Simulation summary

When TiO2 in Pnma is calculated with PBEsol+U (remark: doubtful: the result may have an error that comes from the set-up or the analysis), the CBM effective mass is 4.49 m_e. In experiments on TiO2 (anatase, I41/amd), the electron mass is 1 m_e (approximate).
When marcasite-type RuP₂ (+3% uniaxial strain parallel to [100]) is calculated with HSE06@PBE, the calculated bandgap energy is 0.79 eV. Experiment gives unstrained RuP2 (Pnnm) an optical gap of 1.0 eV (ceramic, 298 K, approximate, sintered, diffuse reflectance).
We ran PBE+D3(BJ) on CaF₂ in Fm-3m (-1% uniaxial strain parallel to [001]) and found that its minimum optical phonon frequency ω_min at the Γ point (imaginary modes negative) is 249.6 cm-1.
We ran HSE06 on YAlSi2O7 in C2 (on the lattice of YScSi2O7) and found that its calculated Eg (direct) is 5.865 eV.
When MoReS4 in P-6m2 (at 8 GPa) is calculated with LAK, the near-Fermi-level density of states (DOS, window half-width ≈ 0.2 eV) is 0.420 states/eV per atom.
When PtS in P4₂/mmc is calculated with LDA, the volume per atom is 17.9 Å³/atom. When PtS (P42/mmc) is measured, the volume is 18.36 Å³/atom (diffraction).
When PdPtAsI in P3m1 is calculated with PBEsol, the ΔHf is -0.12 eV per atom.
We ran PET-OMat-S+D3(BJ) (machine-learned potential) on Cs₂Cd₃As₂Se in P6/mmm and found that its volume per atom is 62.1 Å³/atom.